Computed values

| crystal | space group | system | observed | functional | mean atomic volume [Å3/atom] |
|---|---|---|---|---|---|
| ZnSiS₃ | #9 | uniaxial strain ε = +1.5% along [001] | - | PBEsol | 20.4 |
| Ta₂O₅ | #139 | - | Ta2O5 (Pmmm): volume 12.73 Å³/atom (diffraction) | RPBE | 19.6 |
| Ta₂NbN₃ | #189 | at p = 4 GPa | - | PBEsol | 11.1 |
| Ag₂Ni₃SbO₈ | #166 | at p = 4 GPa | - | PBEsol | 11.0 |